Simulation summary

tetragonal PbHfN2 in P4/nmm by PBEsol -> E_f -0.8 eV/atom
Ag5HF4 in R-3m by PBEsol -> E_f -0.7 eV/atom
trigonal PdCu4In3 in P3m1 by PBEsol -> E_f 0.2 eV/atom
cubic In2Ge2Te7 in Fd-3m by PBEsol -> E_f 0.1 eV/atom
ScRh in P4/mmm by PET-OMat-S (machine-learned potential) -> E_f -1.0 eV/atom [lab value: ScRh (Pm-3m): formation enthalpy -189 kJ/mol (powder, direct synthesis calorimetry)]
Ga2In2Se3Te3 in P2/m by r2SCAN+D3(BJ) -> E_f -0.4 eV/atom
BaZnC2O6 in R-3m by HSE06 (remark: doubtful: it includes the strain energy of another functional's geometry) -> E_f -1.9 eV/atom
tetragonal Hf4NiSb in P4/mcc by LDA (remark: doubtful: it includes the strain energy of another functional's geometry) -> E_f -0.3 eV/atom
tetragonal Co5NiCu in I4mm by BEEF-vdW (remark: doubtful: it includes the strain energy of another functional's geometry) -> E_f 0.1 eV/atom
tetragonal YZn2Ga2 in I4/mmm by WC (remark: doubtful: it includes the strain energy of another functional's geometry) -> E_f -0.4 eV/atom
monoclinic Ca2CoAu3 in C2/m by r2SCAN -> E_f -0.5 eV/atom
orthorhombic ordered TiSTe0.5Se0.5 in Pmc2_1 by MACE-MPA-0 (machine-learned potential) (remark: doubtful: it includes the strain energy of another functional's geometry) -> E_f -1.1 eV/atom
Cd8SeTe7 in Pmm2 by PET-OMat-S+D3(BJ) (machine-learned potential) -> E_f -0.4 eV/atom
tetragonal Mo5Cr3 in P4/mmm by PET-OMat-S (machine-learned potential) -> E_f 0.1 eV/atom
tetragonal Nd2CoO4 in I4/mmm by PBEsol -> E_f -2.7 eV/atom
orthorhombic Cs2Ca2H2Cl3F in Cmcm by r2SCAN -> E_f -2.1 eV/atom
BaSrZn2 in R3m by MACE-MPA-0 (machine-learned potential) -> E_f -0.2 eV/atom
tetragonal Pd3Zn2In in P4/mmm by HSE06 (remark: doubtful: it includes the strain energy of another functional's geometry) -> E_f -0.7 eV/atom
rhombohedral Cd2Mg5S4Se3 in R3m by optPBE-vdW (remark: doubtful: it includes the strain energy of another functional's geometry) -> E_f -1.3 eV/atom
rhombohedral Ti4SiC5 in R3m by r2SCAN+rVV10 -> E_f 0.1 eV/atom
monoclinic C18H10Cl2Sb2 in P2_1/c by r2SCAN+D3(BJ) -> E_f 0.1 eV/atom
tetragonal MgInAlTe4 in I-4 by LDA -> E_f -0.5 eV/atom
tetragonal ordered BaMgAl0.25Ga0.75 in I4mm by MS0 (remark: doubtful: it includes the strain energy of another functional's geometry) -> E_f -0.3 eV/atom
tetragonal Na2TiWN4 in I-4 by r2SCAN -> E_f -1.0 eV/atom
orthorhombic HgBe2Te3 in Imm2 by PET-OMAD-S (machine-learned potential) -> E_f -0.3 eV/atom
orthorhombic TaSbO5 in Pmc2_1 by TPSS (remark: doubtful: it includes the strain energy of another functional's geometry) -> E_f -2.0 eV/atom
CaLaAg in I4mm by RPA@r2SCAN (remark: doubtful: it includes the strain energy of another functional's geometry) -> E_f -0.1 eV/atom
orthorhombic Ti2Rh3 in Immm by PBEsol -> E_f -0.7 eV/atom
monoclinic Ca2Co3PdGe2P2 in C2 by PET-OMat-S (machine-learned potential) -> E_f -0.7 eV/atom
LiNbO3-type zinc metagermanate by r2SCAN -> E_f -1.7 eV/atom
tetragonal CaLiGa3 in I-4m2 by r2SCAN+SOC -> E_f -0.5 eV/atom
MgLaCu2 in Fm-3m by r2SCAN -> E_f -0.1 eV/atom